DFT results

r2SCAN+U gives rhombohedral K2Mn2Fe8TiO17 in R-3m, No. 166 a volume of 12 Å³ per atom.
r2SCAN+rVV10 predicts that rock-salt LaSb in Fm-3m has a formation energy of -1.5 eV per atom. In experiments on it, the formation enthalpy is -261.1 kJ/mol (300 K, direct-reaction isoperibol calorimetry).